DFT results

Within BEEF-vdW, hexagonal Laves phase Os2Sc is found to have a volume per atom of 16.8 Å^3/atom. Bi4GeTe7 (space group P-3m1) was studied in revTPSS, where its volume per atom equals 33.4 Å^3/atom. In experiments on RbMnF3 (Pm-3m), the electronic permittivity is 2.09 (single crystal, infrared reflectivity at room temperature). perovskite rubidium manganese fluoride (space group No. 221) was studied in PBE+D3, where its electronic contribution to the dielectric constant equals 2.67. In the lab, BaF2 (Fm-3m) shows an electronic permittivity of 2.1. Within DFT-PBEsol, cubic BaF2 (space group Fm-3m) is found to have an electronic contribution to the dielectric constant of 2.42. Experimentally, CaWO4 (I41/a) has a volume of 13.03 Å³/atom (diffraction). Within BEEF-vdW, scheelite calcium tungstate is found to have a volume per atom of 13.8 Å^3/atom. Experimentally, NaSb (P21/c) has a band gap of 0.8 eV (monoclinic, approximate). Within an optimally tuned hybrid with spin-orbit coupling, NaSb (space group P21/c) (on the r2SCAN+rVV10 structure) is found to have a calculated minimum direct band gap of 1.14 eV. When KPb2Cl5 (P21/c) is measured, the band gap is 4.79 eV (monoclinic). Within r2SCANh, potassium lead chloride (KPb2Cl5) (space group No. 14) (remark: it relaxed far from the starting structure) is found to have a calculated band-gap energy of 4.70 eV. In experiments on FeB (Pnma), the bulk modulus is 248 GPa (powder, X-ray diffraction in a diamond anvil cell to 24 GPa). Within r2SCAN+D3, β-FeB (space group Pnma) is found to have a K_0 of 243 GPa. In experiments on In4Ba5Te4S7 (Imm2), the band gap is 2.13 eV (optical absorption edge). In4Ba5Te4S7 (space group No. 44) (after r2SCAN+rVV10 structural relaxation) was studied in r2SCAN+rVV10 with independent particles and HSE06's gap, where absorption reaches 1 per μm, where its calculated optical gap equals 2.42 eV. Eu3Fe5O12 (space group Ia-3d) was studied in r2SCAN+rVV10, where its calculated minimum direct band gap equals 0.30 eV. Within DFT-r2SCAN, perovskite potassium cobalt fluoride (space group No. 221) (remark: with PBEsol+U's ε∞) is found to have a maximum Gamma-point phonon wavenumber with the LO-TO correction of 518 cm-1. When LiAlPO5H (P-1) is measured, the volume is 8.90 Å³/atom (diffraction). LiAlPO5H (space group No. 2) was studied in PBE+D3, where its volume per atom equals 9.0 Å^3/atom. Measurements on YbS (Fm-3m) find a = 5.68 Å. rock-salt ytterbium monosulfide (space group No. 225) was studied in optB88-vdW, where its unit cell dimension a equals 5.565 Å. Within r2SCANh, ytterbium phosphate (YbPO4) (space group No. 141) is found to have a calculated minimum direct band gap of 3.21 eV. As measured, ZnS (F-43m) has a formation enthalpy of -205.98 kJ/mol, or -1.0674 eV/atom (sphalerite, 298.15 K). Within PET-MAD (a learned potential that was trained on r2SCAN), at its own relaxed structure and not DFT's, cubic zinc sulfide is found to have an enthalpy of formation of -1.00 eV/atom. In the lab, NaB15 (Imma) shows a = 5.847, b = 10.298, c = 8.415 Å (diffraction, on the paper's own axes). Within vdW-DF-cx, NaB15 (space group No. 74) is found to have a unit cell dimension a of 5.844 Å, a unit-cell edge length b of 10.302 Å and a lattice parameter c of 8.434 Å. alpha-sodium tetraborate was studied in revPBE, where its calculated band-gap energy equals 4.73 eV. In the lab, B4C (R-3m) shows a longitudinal speed of sound of 13.3 km/s (ceramic, elastic shock wave velocity), a transverse speed of sound of 8.65 km/s (ceramic, hot pressed, 99.5% dense, ultrasonic) and a Debye temperature of 1370 K (calorimetric). Within DFT-r2SCAN, rhombohedral B4C (space group R-3m) is found to have a v_L of 14.0 km s⁻¹, a shear wave velocity of 8.71 km s⁻¹ and a Debye temperature of 1462 K. As measured, FeO (Fm-3m) has a volume of 10.12 Å³/atom (298 K, diffraction). Within PBE+D3, wüstite (iron(II) oxide) is found to have a volume per atom of 9.6 Å^3/atom. MgCu2-type Al2Lu was studied in rev-vdW-DF2, where its volume per atom equals 19.1 Å^3/atom. In the lab, TmAs (Fm-3m) shows a volume of 23.28 Å³/atom (diffraction). Within vdW-DF-cx, rock-salt thulium arsenide is found to have a volume per atom of 22.8 Å^3/atom. In the lab, GdAs (Fm-3m) shows a = 5.854 Å. Within r2SCAN+rVV10, rock-salt gadolinium arsenide is found to have a unit cell dimension a of 5.862 Å. Experimentally, Li2Te (Fm-3m) has a volume of 22.93 Å³/atom (diffraction). antifluorite lithium telluride (space group No. 225) was studied in LAK, where its volume per atom equals 24.1 Å^3/atom. V4O7 (space group P-1) was studied in revPBE, where its total magnetic moment per atom equals 0.55 Bohr magnetons per atom. Experiment gives Ni3Ta (P21/m) a = 4.532, b = 5.125, c = 8.632 Å (quoted cell, on the paper's own axes). Within DFT-HSE06, Ni3Ta (space group No. 11) is found to have a unit cell dimension a of 4.498 Å, a unit-cell edge length b of 5.048 Å, a lattice parameter c of 8.571 Å and a β of 100.95 degrees. Experimentally, OsSb2 (Pnnm) has a band gap of 0.2 eV. Within DFT-HSE06, OsSb2 (space group Pnnm) is found to have a calculated band-gap energy of 0.83 eV. When LiH (Fm-3m) is measured, the refractive index is 1.9 (prism indices at 436-589 nm extrapolated to infinite wavelength). B1 lithium hydride was studied in r2SCAN+D3 (remark: of the electrons alone, at long wavelengths), where its refractive index equals 1.99 and its birefringence magnitude equals 0.000. Experiment gives Rh2O3 (III, Pbca) a band gap of 1.2 eV. corundum-type rhodium(III) oxide was studied in HSEsol, where its calculated minimum direct band gap equals 2.73 eV. Experimentally, Fe2B (I4/mcm) has a = 5.078 Å (CuAl2 type). Within DFT-PBE, tetragonal Fe2B (space group I4/mcm) is found to have a unit cell dimension a of 5.053 Å and a lattice parameter c of 4.231 Å. Sn4Ba8S15 (space group No. 29) was studied in DFT-PBEsol, where its enthalpy of formation equals -1.51 eV/atom. Within DFT-PBE, Pt2B (space group No. 194) is found to have an enthalpy of formation of -0.18 eV/atom. Experiment gives Li2BeF4 (R-3) a = 13.19, c = 8.87 Å (H1_3 type). Within AM05, phenakite-type FLiBe is found to have a unit cell dimension a of 13.428 Å and a lattice parameter c of 8.979 Å.